Simulation summary

LiBiBr4, sheet | GGA-PBEsol | EA: 4.52 eV
tetragonal ordered Zr0.75Hf0.25O2 (#115) | GGA-PBEsol | cell volume per atom: 11.0 Å³ per atom
sphalerite (zinc sulfide), +2.4% uniaxial strain along [111] | GGA-PBEsol | computed Eg^dir: 1.959 eV; vs observed: unstrained ZnS (sphalerite, F-43m): band gap = 3.54 eV (298 K)
rhombohedral PdCo3GeSi3 (#146), -2.4% uniaxial strain along [0001] | MACE-MPA-0 (machine-learned potential) | energy difference ΔE with respect to the unstrained lattice: 5.580 meV atom⁻¹ | uniaxial stress σ (positive in tension): -6.340 GPa
orthorhombic NiRu5Ge3Si3 (#44), +2.4% uniaxial strain along [010], other dimensions held | GGA-PBEsol | near-Fermi-level density of states (DOS, window half-width ≈ 0.4 eV): 0.432 states/eV per atom | energy difference ΔE with respect to the unstrained lattice: 7.160 meV atom⁻¹ | uniaxial stress σ (positive in tension): 7.318 GPa
trigonal ordered MoSSe0.75Te0.25 (#156) | GFN1-xTB (tight binding) (remark: doubtful: it relaxed to a cell whose proportions differ from the given one's by over 8%) | cell volume per atom: 18.9 Å³ per atom
B4 zinc oxide | PET-MAD-S 1.6 (machine-learned potential) | compression modulus: 148 GPa; vs observed: bulk modulus = 143 GPa
tetragonal CoO (cobalt(II) oxide) (#131) | GGA-PBE | crystal density: 6.397 g cm⁻³ | mean nearest-neighbour distance: 1.885 Å | unit cell dimension a: 2.742 Å | cell length c: 5.174 Å | average distance from the Co site to its 4 nearest neighbors: 1.885 Å; vs observed: CoO (NaCl structure, Fm-3m): density = 6.438 g/cm³
monoclinic NiPt3Si4 (#6), +2% biaxial strain in the (001) plane | GGA-PBE | near-Fermi-level density of states (DOS, window half-width ≈ 0.2 eV): 0.262 states/eV per atom | energy difference ΔE with respect to the unstrained lattice: 8.697 meV atom⁻¹ | average in-plane normal stress (+ tensile, − compressive): 4.744 GPa
Heusler InNi2Mg, +0.75% biaxial strain in the (001) plane | GGA-PBE | cell volume per atom: 14.9 Å³ per atom
hexagonal Co2Nb (#194) | GGA-PBEsol | near-Fermi-level density of states (DOS, window half-width ≈ 0.4 eV): 1.465 states/eV per atom | spin polarization P close to the Fermi level: -6.27 % | largest atomic spin magnetic moment: 0.595 Bohr magnetons
CuAl3 (C2/m) | GGA-PBEsol | transverse elastic wave velocity in the polycrystal: 3.151 km/s | Debye temperature derived from elastic moduli: 428.5 K